First-principles data

EuMg2Bi2 intermetallic (No. 164), under biaxial strain of +0.8% in the (0001) plane by PBEsol -> lattice parameter a 4.804 Å, lattice constant c 7.598 Å, mass density 6.764 g/cm3, ⟨d_NN⟩ 3.012 Å, minimum first-shell distance around Bi 2.934 Å, first-shell Bi bond distance (max.) 3.327 Å; vs experimental value: unstrained EuMg2Bi2 (trigonal CaAl2Si2-type, P-3m1): a = 4.772, c = 7.848 Å (300 K, powder XRD)
TaGeSi (P3212), +2% biaxial strain in the (11-20) plane, other dimensions held by PBE -> density of electronic states g(E) within roughly 0.2 eV on either side of the Fermi level 0.403 states/eV per atom, strain energy 16.27 meV per atom, average in-plane normal stress (+ tensile, − compressive) 7.919 GPa
LiNaClBr (No. 160) by PBE -> total (electronic + ionic) dielectric constant 12.5
GaAlIn2N3As (No. 38) by PBEsol -> volume 15.9 Å^3/atom
rubidium potassium nickel fluoride (RbKNi2F6) (No. 123) by PBE+U -> largest atomic spin magnetic moment 1.830 μ_B
titanium vanadium oxide (TiVO4) (No. 109), under biaxial strain of +2.25% in the (001) plane by PBE -> magnetization M 0.17 Bohr magnetons per atom
NbMnFe4 (P-6m2), +1% biaxial strain in the (0001) plane by PBE -> strain along the (0001) plane normal -0.507 %
hexagonal lithium peroxide (No. 194), +1% [11-20] uniaxial strain by PBEsol -> minimum optical phonon frequency ω_min at the Γ point (imaginary modes negative) 131.8 cm^-1, average high-frequency dielectric constant 3.205, long-wavelength index of refraction (isotropic average) 1.790
Zr2GeSiO8 (No. 82), under biaxial strain of -3% in the (001) plane by rigid-ion Morse (force field) -> volume 9.9 Å^3/atom
Sb2O2BrI (No. 99) by MACE-MPA-0+D3(BJ) (machine-learned potential) -> volume 21.5 Å^3/atom
KCu2NbSe4 (Ama2), -0.8% biaxial strain in the (001) plane by PBE -> strain energy 0.536 meV per atom, average in-plane normal stress (+ tensile, − compressive) -0.306 GPa
lead zinc sulfide (PbZnS2) (No. 156) by PBEsol -> volume 20.4 Å^3/atom
wurtzite gallium phosphide (No. 186) by HSE06@PBE -> calculated E_g (direct) 2.136 eV; vs experimental value: GaP (P63mc): band gap = 2.19 eV (nanostructure, film, 10 K, photoluminescence excitation)
ZnSiN2 (R3m), -2.25% uniaxial strain along [11-20], other dimensions held by PBEsol -> calculated electronic band gap 0.73 eV
TaHfSiGe (No. 6) by PBEsol -> density of electronic states g(E) within roughly 0.2 eV on either side of the Fermi level 0.499 states/eV per atom
ruthenium (Ru), shear strain of +3.38% between the [0001] and [1-100] directions by r²SCAN+D3(BJ) -> density of electronic states g(E) within roughly 0.2 eV on either side of the Fermi level 0.764 states/eV per atom, mean carrier speed at the Fermi energy 7.159 10⁵ m/s, strain energy 9.581 meV per atom, tangential stress 6.795 GPa
rubidium neodymium iron arsenide (RbNdFe4As4) (No. 123) by PBE -> ΔE_f -0.44 eV per atom
TaY2SbO8 (No. 8) by MACE-MPA-0 (machine-learned potential) (remark: without LO-TO splitting) -> maximum zone-center phonon frequency (no LO-TO splitting) 839 cm^-1
alpha-tin by GFN1-xTB (tight binding) -> Vickers hardness (empirical model) 2.662 GPa, isotropic aggregate V_P 3.791 km/s, transverse sound velocity v_t of the polycrystalline aggregate 1.755 km/s, elastic-constant Debye temperature T_D 180.9 K; vs experimental value: Debye temperature = 210 K (gray); Sn (I41/amd): transverse speed of sound = 1.67 km/s (298 K); Sn (bct, I41/amd): Vickers hardness = 5 kgf/mm² (annealed); Sn (phase not stated): longitudinal speed of sound = 3.32 km/s (plate (bulk) velocity)
Ge3Si3N8 (Imm2), +3% biaxial strain in the (001) plane by PBE -> conduction-band effective mass 0.38 m_e
silver lanthanum oxide (AgLaO2) (No. 166), with the lattice vectors of KLaO2 by HSE06@PBE -> calculated E_g (direct) 3.420 eV
LaYO3 (P3m1), on the lattice of LaScO3 by PW91 -> calculated E_g (direct) 4.476 eV
MgIn2H8 (P-3m1) by rev-vdW-DF2 -> orientationally averaged effective hole mass (harmonic average) 1.150 m_e
ZrHfSe2Te2 (No. 164), under biaxial strain of +3% in the (0001) plane by r²SCAN+D3(BJ) -> volume 29.2 Å^3/atom
zinc aluminate (ZnAl2O4) (No. 62) by MACE-MPA-0 (machine-learned potential) -> volume 9.6 Å^3/atom; vs experimental value: ZnAl2O4 (Fd-3m): volume = 9.46 Å³/atom (diffraction)
copper indium aluminum oxide (Cu4In3AlO8) (No. 10), at 2 GPa by PBEsol -> calculated E_g (direct) 0.625 eV
zirconium chromium antimonide (ZrCrSb2) (No. 164) by PBEsol (remark: not the ground state) -> density of electronic states g(E) within roughly 0.2 eV on either side of the Fermi level 0.620 states/eV per atom, mean carrier speed at the Fermi energy 3.601 10⁵ m/s, electron spin polarization in an energy window around E_F 24.87 %, largest atomic spin magnetic moment 2.821 μ_B
ordered Cd0.75Zn0.25 (No. 221) by AM05 -> density of electronic states g(E) within roughly 0.2 eV on either side of the Fermi level 0.335 states/eV per atom
scandium bismuth aluminum oxide (ScBi2AlO6) (No. 146) by SevenNet-l3i5 (machine-learned potential) -> K_0 108 GPa
InB3P2Sb2 (No. 160) by PBEsol (remark: doubtful: the gap is so narrow that the bands may be crossed or inverted) -> calculated electronic band gap 0.03 eV
Mn2FePtPd4 intermetallic (No. 25) by PBEsol (remark: not the ground state) -> mass density 11.54 g/cm3, ⟨d_NN⟩ 2.659 Å, lattice parameter a 3.902 Å, cell parameter along the b axis 3.910 Å, lattice constant c 7.416 Å, mean bond length between the Pd site and its 12 nearest neighbours 2.726 Å
ordered NbAs0.25P0.75 (No. 5) by PBE -> density of electronic states g(E) within roughly 0.4 eV on either side of the Fermi level 0.282 states/eV per atom